Computed values

Calculations on Mn5SiO12 (Cmmm) with r²SCAN+U yield a K<sub>0</sub> of 260 GPa.
With r²SCAN+U, we obtain for Al<sub>3</sub>MoO<sub>6</sub> (No. 146) a K<sub>0</sub> of 234 GPa.
With r2SCAN meta-GGA, we obtain for Na2RuF6 (P42/mnm) a K<sub>0</sub> of 41 GPa.
With r2SCAN meta-GGA, we obtain for Y<sub>2</sub>MgAl<sub>4</sub>TiO<sub>12</sub> (No. 6) a K<sub>0</sub> of 213 GPa.
Calculations on MnFe<sub>3</sub>B<sub>5</sub> (No. 63) with r2SCAN meta-GGA yield a K<sub>0</sub> of 234 GPa.
With r2SCAN meta-GGA, we obtain for Fe<sub>4</sub>Co<sub>3</sub>Ni (No. 229) a K<sub>0</sub> of 197 GPa.
With DFT-LDA, we obtain for V<sub>6</sub>Rh<sub>7</sub>Bi<sub>7</sub> (No. 146) a K<sub>0</sub> of 145 GPa.
Experiment gives MgSiO3 (P21/c) a bulk modulus of 111 GPa (clinoenstatite, 300 K). With r²SCAN+rVV10, we obtain for clinoenstatite (MgSiO<sub>3</sub>) a K<sub>0</sub> of 126 GPa.
Calculations on Cu<sub>3</sub>TaSe<sub>3</sub>S (No. 160) with r2SCAN meta-GGA yield a K<sub>0</sub> of 39 GPa.
With r²SCAN+rVV10, we obtain for TlTeF5 (Pnma) a K<sub>0</sub> of 24 GPa.
Measurements on MnGe (cubic B20, P213) find a bulk modulus of 106 GPa (powder, neutron diffraction under pressure). Calculations on MnGe (No. 194) with r2SCAN meta-GGA yield a K<sub>0</sub> of 93 GPa.
Calculations on Cd<sub>2</sub>Mn<sub>3</sub>O<sub>8</sub> (No. 12) with r2SCAN meta-GGA yield a K<sub>0</sub> of 161 GPa.
Calculations on RhF<sub>2</sub> (No. 14) with r2SCAN meta-GGA yield a K<sub>0</sub> of 69 GPa.
Calculations on Ba<sub>2</sub>IrHO<sub>3</sub> (No. 71) with r2SCAN meta-GGA yield a K<sub>0</sub> of 115 GPa.
With r²SCAN+rVV10, we obtain for Sr2Au2SbAs (Pmmn) a K<sub>0</sub> of 61 GPa.
Calculations on Co<sub>3</sub>Pt<sub>4</sub>Sb (No. 139) with r2SCAN meta-GGA yield a K<sub>0</sub> of 195 GPa.
With r²SCAN+U, we obtain for NiFe<sub>2</sub>TaO<sub>6</sub> (No. 1) a K<sub>0</sub> of 187 GPa.
Calculations on CdIn<sub>2</sub>SnBi<sub>4</sub> (No. 121) with r²SCAN+rVV10 yield a K<sub>0</sub> of 38 GPa.
Calculations on alpha-CaAlF5 (C2/c) with r2SCAN meta-GGA yield a K<sub>0</sub> of 86 GPa.
Calculations on Ti<sub>4</sub>Mn<sub>2</sub>SiC<sub>5</sub> (No. 194) with r2SCAN meta-GGA yield a K<sub>0</sub> of 227 GPa.
Calculations on AgInI<sub>4</sub> (No. 82) with r2SCAN meta-GGA yield a K<sub>0</sub> of 7 GPa.
With r2SCAN meta-GGA, we obtain for LiAlCr<sub>4</sub>S<sub>8</sub> (No. 216) a K<sub>0</sub> of 83 GPa.
Calculations on Mg<sub>11</sub>V<sub>5</sub>O<sub>16</sub> (No. 6) with r²SCAN+U yield a K<sub>0</sub> of 172 GPa.
Calculations on Cr<sub>5</sub>CoGa<sub>2</sub> (No. 123) with r2SCAN meta-GGA yield a K<sub>0</sub> of 87 GPa.